N2H8P2O6F2 (space group C2/c, no. 15) by r²SCAN+rVV10 → elastic constant (C44) 17.0 GPa, elastic constant (C55) 6.6 GPa, elastic constant (C66) 4.5 GPa, elastic constant (C15) 1.7 GPa, elastic constant (C25) -0.5 GPa, elastic constant (C35) -1.0 GPa
Y2MgSi2 (space group P4/mbm) by DFT (r2SCAN) → electrons per atom (filled shells, Y 4d) 2.3, band centre from the Fermi level (filled shells, Y 4d) -2.07 eV, electrons per atom (filled shells, Si 3p) 3.3, band centre from the Fermi level (filled shells, Si 3p) -2.64 eV
Bi2Sc4O (space group I4/mmm, no. 139) by DFT (r2SCAN) → shear modulus 39.5 GPa, Young's modulus 102 GPa, Poisson ratio 0.29, density 6.90 g/cm³, hydrostatic bulk modulus 72.7 GPa, universal anisotropy index 1.3
LaCa2Ge4 (space group Immm, no. 71) by DFT (r2SCAN) → mean interband ε2 from 800 to 2500 nm 21
hexagonal BaAl2O4 (space group P63) by DFT (r2SCAN) → electron mass (in the ab plane) 0.46 m_e, electron mass (along c) 0.49 m_e
Th2PON (space group P3m1, no. 156) by DFT (r2SCAN) → field gradient Vzz (P) 0.93 ×10²¹ V/m², field gradient's asymmetry (P) 0.00, field gradient Vzz (O) -1.13 ×10²¹ V/m², field gradient's asymmetry (O) 0.00, quadrupole coupling size (O) 0.702 MHz, highest NQR line (O) 0.211 MHz
VAg5S4F2 (space group Amm2, no. 38) by DFT (r2SCAN) → elastic constant (C11) 72.1 GPa, elastic constant (C12) 49.6 GPa, elastic constant (C13) 45.2 GPa, elastic constant (C22) 83.8 GPa, elastic constant (C23) 59.2 GPa, elastic constant (C33) 69.8 GPa
Ta3TiSc3N8 (space group R-3m, no. 166) by hybrid DFT (HSE06) → theoretical band gap 0.0 eV
FeLa15Ge9 (space group P6_3mc, no. 186) by DFT (r2SCAN) → states at the Fermi level 0.66 per eV per atom
PuLiCs2Br6 (space group P-3m1, no. 164) by r²SCAN+U → net magnetic moment 0.5 μB per atom
EuLiPS4 (space group I4_1/acd, no. 142) by DFT (r2SCAN) → volume 23 Å³ per atom [measured: volume 23.47 Å³/atom (diffraction)]
NpLa2Na3Se6 (space group C2/m, no. 12) by r²SCAN+rVV10 → energy above hull 0.0 meV/atom, cohesive energy 4.67 eV/atom, density 5.31 g/cm³